## ZnBeP₄ [P2₁2₁2₁]
r2SCANh results
calculated bandgap energy: 1.9 eV

## Zr₂SrLi₂N₄ [R3̄m]
HSE06 results
calculated bandgap energy: 1.8 eV

## AlN
HSE06 results
calculated bandgap energy: 5.6 eV
observed: band gap 6.02 eV

## Zn₁₃Li₆O₁₆ [P4̄3n]
HSE06 results
calculated bandgap energy: 3.2 eV

## Fe₂BiGdO₆ [Pm]
r²SCAN results
calculated bandgap energy: 1.8 eV
observed: Fe2BiGdO6 (alloy, Pnma): band gap 1.8 eV (UV-vis absorption)

## Hf3Al2Ge2 [Immm]
PBEsol results
calculated bandgap energy: 0.0 eV

## GaHgCsSe₃ [C2/c]
HSE06 results
calculated bandgap energy: 1.9 eV

## ordered Mg₀.₇₅Zn₀.₂₅Po [P4̄3m]
r2SCAN+rVV10 results
calculated bandgap energy: 1.2 eV

## C₂H₄B₇N₇ [Pm]
r2SCAN+rVV10 results
calculated bandgap energy: 4.9 eV

## In₂Au₃Tb [P6₃/mmc]
PBEsol results
remark: 4f levels left out
calculated bandgap energy: 0.0 eV

## orthorhombic AlGdO₃
HSE06 results
calculated bandgap energy: 6.8 eV
observed: optical gap 7.08 eV (host exciton energy)

## Sn₂In₈O₁₅ [C2/c]
HSE06 results
calculated bandgap energy: 0.0 eV

## CoOs2As4P2 [P-1]
HSE06 results
calculated bandgap energy: 1.0 eV

## Ni₃MgO₇ [R3̄c]
r²SCAN results
calculated bandgap energy: 1.3 eV

## ordered Mg₀.₈Hg₀.₂S [R3m]
HSE06 results
calculated bandgap energy: 2.3 eV

## HgNa₄P₂ [R3̄m]
HSE06+D3 results
calculated bandgap energy: 1.6 eV

## Ga₄Hg₂GeSiP₈ [Pm]
HSE06 results
calculated bandgap energy: 1.9 eV

## ZnMg₂S₃ [Cc]
HSE06 results
calculated bandgap energy: 4.1 eV

## Al₆Be₅O₁₄ [P1]
r²SCAN results
calculated bandgap energy: 6.5 eV

## Zr₄CN [I4₁md]
r²SCAN results
calculated bandgap energy: 0.0 eV

## CdSbP [P4₁]
HSE06 results
calculated bandgap energy: 1.1 eV

## GaZn₃O₃N [P3m1]
HSE06 results
calculated bandgap energy: 2.4 eV

## UKS₃ [Pnma]
HSE06 results
calculated bandgap energy: 2.1 eV

## SnIr [P6̄2m]
r²SCAN results
calculated bandgap energy: 0.0 eV

## ZnGaSnAs3 [P21]
HSE06 results
calculated bandgap energy: 0.8 eV

## KAg2As [I41/amd]
HSE06+D3 results
calculated bandgap energy: 0.8 eV

## Al₃LiN₂O₂F₁₂ [R3̄m]
r2SCAN+rVV10 results
calculated bandgap energy: 3.0 eV

## Ga₄Si₂As₂TeSe₃ [P3m1]
HSE06 results
calculated bandgap energy: 1.1 eV

## Al₂InAgPd₂Ti₃Li₂ [Imm2]
B3LYP results
calculated bandgap energy: 1.2 eV

## SnSr₃S₄ [R3m]
r2SCAN+rVV10 results
calculated bandgap energy: 1.3 eV

## LiTlPbO4 [Imma]
HSE06 results
calculated bandgap energy: 2.0 eV

## Rb3Ca2VMo2O12 [C2/c]
DD-RSH-CAM with spin-orbit coupling results
calculated bandgap energy: 7.3 eV